Crystal  Symmetry  Functional  Average volume per atom [Å^3/atom]  lab value
Ti2In2N  No. 166  DFT-r2SCAN  16.3  -
La4Os6O19  No. 197  DFT-r2SCAN  12.8  volume 12.78 Å³/atom (diffraction)
BaY6Mg2O12  P-6  DFT-r2SCAN  13.9  -
Ho6WO12  No. 148  DFT-r2SCAN  13.2  volume 13.48 Å³/atom (diffraction)
ScNi4Sn  No. 216  DFT-r2SCAN  13.3  volume 13.67 Å³/atom (diffraction)
InAsSe  No. 62  r²SCAN+rVV10  26.8  -
chalcopyrite LiGaTe2  -  DFT-r2SCAN  30.1  -
GeSbTe3  No. 160  optB86b-vdW  29.9  -
Ag2CdSiTeSe3  No. 1  r²SCANh  27.1  -
ScBr2Cl  No. 12  HSE06+D3  28.2  -
Ta3Si2  No. 127  DFT-r2SCAN  15.6  -
Ba3MoO6  P21/c  DFT-r2SCAN  16.9  -
Cu2Mn3TiS8  No. 166  DFT-r2SCAN  17.5  -
double perovskite NiMnIn2O6  -  DFT-HSE06  10.3  -
Gd2ZrO5  C2/c  DFT-r2SCAN  14.1  -
La12Ni6Pb  Im-3  DFT-r2SCAN  28.4  -
Na3Zn2SbO6  C2/m  DFT-HSE06  11.2  -
Fe4Zn5  No. 139  DFT-r2SCAN  12.8  -
Zr3NiO  No. 63  DFT-r2SCAN  16.0  -
Rb3YF6  Fm-3m  r²SCAN+rVV10  21.4  Rb3YF6 (I4/mmm): volume 20.16 Å³/atom (diffraction)
Cu3Ga  No. 225  DFT-r2SCAN  12.2  -
Sr3Al2O6  No. 15  DFT-HSE06  14.6  -
zinc blende GaN  -  DFT-HSE06  11.4  GaN (P63mc): volume 11.52 Å³/atom (diffraction)
HfZr4N4  No. 87  DFT-r2SCAN  13.3  -
Ag2HgSiSe2S2  P1  r²SCANh  23.8  -
Sc4SeS5  No. 8  DFT-r2SCAN  21.8  -
Hf3TaAl2C2  P3m1  DFT-r2SCAN  15.9  -
InGaTe  No. 156  DFT-r2SCAN  27.5  -
Gd3AlO  Pm-3m  r²SCAN+rVV10  21.6  -
Ba2PdCu  No. 194  vdW-DF3-opt2  35.5  -
TiWO4  No. 141  r²SCAN+U  9.7  -
Y3Cu2Ga3  No. 63  DFT-r2SCAN  20.1  -